Computed values

orthorhombic Ti8CN7 (#65), +3% biaxial strain in the (001) plane by DFT (r2SCAN) => largest Ti–ligand distance in the first coordination shell 2.225 Å, out-of-plane strain ε_⊥ for the (001) orientation -1.243 %
monoclinic ordered Zr0.5Ti0.5Si (#11), +3% biaxial strain in the (100) plane by DFT (PBE) => density of states N(E) averaged over approximately E_F ± 0.2 eV 0.313 states/eV per atom, strain-induced change in total energy 25.76 meV per atom, average of the two in-plane principal stresses (tension taken as positive) 7.800 GPa
monoclinic ordered Hf0.5Ti0.5S2 (#10) by HSE03 (remark: doubtful: the step to a band edge, which was taken from another method's bands, may not hold here) => calculated smallest direct gap 0.839 eV
MgO (Fm-3m), +1.5% biaxial strain in the (111) plane by DFT (r2SCAN) (remark: without LO-TO splitting) => top zone-centre optical mode 375 cm-1 [observed: unstrained MgO (rocksalt, Fm-3m): highest zone-centre phonon = 396 cm⁻¹ (single crystal, 300 K, infrared spectroscopic ellipsometry)]
rhombohedral potassium niobate (#160) by AM05 => calculated band-gap energy 2.42 eV
orthorhombic Rh2Co3Cu3Al8 (#25), +3.38% shear strain between [100] and [010] by DFT (PBEsol) => mean nearest-neighbour distance 2.464 Å, shortest bond length from Co to its first coordination sphere 2.421 Å, largest Co–ligand distance in the first coordination shell 2.511 Å
antifluorite lithium sulfide (#225) by DFT (PBE) (remark: without LO-TO splitting) => top zone-centre optical mode 379 cm-1 [observed: highest zone-centre phonon = 373 cm⁻¹ (powder, Raman spectroscopy)]
layered Li2MnO3 (C2/m), +1.6% uniaxial strain along [010] by PBE+U => highest spin moment of any atom 2.927 μ_B [observed: unstrained Li2MnO3 (monoclinic layered honeycomb, C2/m): ordered moment = 2.29 μB (single crystal, for Mn, 10 K, single-crystal neutron diffraction)]
Nb4AsP3 (C2) by PET-OMat-S (machine-learned potential) (remark: without LO-TO splitting) => top zone-centre optical mode 380 cm-1
cubic Ca3AsBr3 (#221) by DFT (PBEsol) => static dielectric constant ε_0 11.0
cubic cesium cadmium bromide by SevenNet-0 (machine-learned potential) => bulk elastic modulus 26 GPa
rhombohedral ordered ZnGa1.5Al0.5O4 (#166) by SevenNet-0 (machine-learned potential) (remark: without LO-TO splitting) => top zone-centre optical mode 671 cm-1
orthorhombic ordered Ta0.8Nb0.2N (#38), -3% biaxial strain in the (001) plane by DFT (PBE) => density of states N(E) averaged over approximately E_F ± 0.2 eV 0.056 states/eV per atom, strain-induced change in total energy 50.92 meV per atom, average of the two in-plane principal stresses (tension taken as positive) -25.90 GPa
tetragonal KCoO2 (#82), +0.75% biaxial strain in the (001) plane by PBEsol+U => magnetic moment per atom 0.00 μ_B/atom
HfZr2TiO8 (Cm), +0.75% biaxial strain in the (010) plane by DFT (r2SCAN) => cell parameter a 11.20 Å, b 3.934 Å, c 7.945 Å, density 5.447 g/cm³, mean nearest-neighbour distance 2.013 Å, shortest bond length from Ti to its first coordination sphere 1.937 Å
rhombohedral LaScB2O6 (#148), +0.75% uniaxial strain along [11-20] by DFT (PBEsol) => strain-induced change in total energy 0.286 meV per atom, longitudinal stress in uniaxial tension (+) or compression (−) 1.149 GPa